DFT results

DFT (PBE) gives Sr2MgWO6 (I4/m) (at 5 GPa) a change in cell volume of -3.479 %.
PET-OMAD-S (machine-learned potential) predicts that fluorite-type LuH2 (Fm-3m) has a formation enthalpy of -0.60 eV/atom. When it is measured, the formation enthalpy is -208 kJ/mol.
DFT (PBE) gives Zr₃C₂ (P6₃/mmc, #194) a DOS within ~0.2 eV of EF of 0.221 states/eV per atom.
DFT (r2SCAN) predicts that titanium dioxide (P4₂/nmc, #137) (constrained to the HfO₂ lattice) has an average nearest-neighbor distance ⟨dNN⟩ of 1.947 Å and an avg. NN distance at the Ti site (4 neighbors) of 1.947 Å.
hybrid DFT (HSE06) gives ScGe₂SbTe₅ (P3m1, #156) a calculated energy band gap of 0.62 eV.
DFT (r2SCAN) predicts that TaGeSi (P2) (at 8 GPa) has a volume of 14.7 Å3/atom.
MACE-MPA-0 (machine-learned potential) gives spinel MgRh₂O₄ ((111)-plane biaxial strain: +2%, cell clamped out of plane) an energy relative to the unstrained structure of 9.314 meV/atom and an average in-plane stress (tensile positive) of 6.145 GPa.
DFT (PBEsol) gives Ru₂Ni₂SiGe₃ (Pm, #6) a volume of 13.5 Å3/atom.
DFT (PBE) gives zinc blende indium nitride (-1% [111] uniaxial strain) an energy relative to the unstrained structure of 1.054 meV/atom and a uniaxial stress σ (positive in tension) of -1.920 GPa.
DFT (PBEsol) gives TaNbO₅ (P2/m, #10) (remark: doubtful) a reciprocal of the direction-averaged inverse hole effective mass of 4.059 m0.
LAK predicts that hexagonal close-packed platinum has a volume of 16.2 Å3/atom. As measured, Pt (Fm-3m) has a volume of 15.09 Å³/atom (diffraction).
PBE+D3(BJ) predicts that Ag₄ClI₃ (P3m1, #156) (remark: doubtful) has an ε∞ (isotropic average) of 5.335.
DFT (PBE) gives Bi2TaOsO8 (I-4) a volume of 13.9 Å3/atom.
DFT (PBE) gives FeAsS (P21/c) (remark: doubtful) a minimum first-shell distance around S of 2.190 Å and a longest center-to-vertex distance in the S coordination polyhedron of 2.411 Å.
PET-OMAD-S (machine-learned potential) gives Li2TaAsO6 (P4/m) an elastic stiffness c44 of 86.78 GPa.
DFT (PBE) predicts that B2 CoAl (Pm-3m) has a νH of 0.247, a vL (polycrystal) of 7.277 km/s, a polycrystalline transverse sound velocity of 4.220 km/s and a Debye temperature (elastic) of 616.1 K. In the lab, it shows a Debye temperature of 630 K (calorimetric, adiabatic low-temperature calorimetry).
PBE+D3(BJ) predicts that InGa₃SeS₃ (P3m1, #156) has a reciprocal of the direction-averaged inverse hole effective mass of 0.335 m0, a VRH shear modulus G of 19.20 GPa, a VRH Young's modulus of 48.06 GPa, an elastic stiffness c11 of 94.34 GPa and an elastic stiffness c12 of 26.13 GPa.
DFT (r2SCAN) gives a two-dimensional crystal of HfTiSe₂Te₂ (in-plane strain: +1%, biaxial) (remark: doubtful) a DOS within ~0.2 eV of EF of 0.209 states/eV per atom.
DFT (r2SCAN) gives FeCo₂NiGe₈ (P4/mmm, #123) (at 4 gigapascals) (remark: doubtful) a DOS within ~0.4 eV of EF of 0.453 states/eV per atom.
PET-OMat-S (machine-learned potential) predicts that monoclinic Nb6C5 (C2/m) (+1.2% uniaxial strain along [100]) has an energy relative to the unstrained structure of 1.819 meV/atom and a uniaxial stress σ (positive in tension) of 3.916 GPa.
DFT (LDA) gives PbSnO2 (P4mm) (+1.5% uniaxial strain along [110]) (remark: doubtful) a reciprocal of the direction-averaged inverse hole effective mass of 2.711 m0.
DFT (r2SCAN) gives Cu₅NiSn₂ (Amm2, #38) (-1% biaxial strain parallel to (010)) a volume of 13.7 Å3/atom.
DFT (PBE) gives Ba₄OBr₆ (P6₃mc, #186) a calculated energy band gap of 4.14 eV.
DFT (PBEsol) predicts that magnesium metastannate (R32, #155) (-1.2% [112̄0] uniaxial strain) has a calculated energy band gap of 2.30 eV. As measured, MgSnO3 (phase not stated) has an optical gap of 3.38 eV (film, direct allowed, spray-deposited from 1:1 Mg:Sn solution, annealed at 500 C, Tauc plot).